DFT results

Q: What does r2SCAN+D4 give for Si2N2H3Cl13 (space group #1)?
A: The volume is 24.3 Å³ per atom.

Q: What does r2SCAN+rVV10 give for NaSrSb (space group #62)?
A: The volume is 31.6 Å³ per atom.

Task: estimate the r2SCAN+D4 result for I6BrCl (space group P1).
Answer: volume 41.1 Å³ per atom

Task: estimate the r2SCAN result for RbZn4GaAs4 (space group #119).
Answer: volume 22.7 Å³ per atom

Q: What does r2SCANh give for Ta2WO8 (space group #51)?
A: The volume is 12.9 Å³ per atom.

Task: estimate the PBE result for ScCo3B (space group #221).
Answer: volume 11.5 Å³ per atom

Q: What does r2SCAN give for molybdenum diphosphide (space group #12)?
A: The volume is 14.6 Å³ per atom.

Q: What does r2SCAN+U give for MnSe2O7 (space group R-3)?
A: The volume is 16.4 Å³ per atom.

Q: What does r2SCAN+D4 give for YbIrH7 (space group #81)?
A: The volume is 10.1 Å³ per atom.

Task: estimate the r2SCAN+U result for Ba2CoO3(O2) (space group #63).
Answer: volume 15.0 Å³ per atom

Task: estimate the HSE06 result for Ba2HfGeO6 (space group Fm-3m).
Answer: volume 13.0 Å³ per atom

Q: What does r2SCAN+U give for Co2VO4(AsO4) (space group Amm2)?
A: The volume is 11.6 Å³ per atom.

Task: estimate the r2SCAN+rVV10 result for Rb2AgCuBr6 (space group #139).
Answer: volume 28.5 Å³ per atom

Task: estimate the r2SCAN result for WCoSi (space group #62) (NSP calculation).
Answer: volume 12.3 Å³ per atom

Q: What does r2SCAN+rVV10 give for KFeN (space group P4/nmm)?
A: The volume is 22.5 Å³ per atom.

Q: What does r2SCAN+rVV10 give for KAs4O6I (space group #191)?
A: The volume is 18.1 Å³ per atom.
Experiment gives it a volume of 18.35 Å³/atom (diffraction).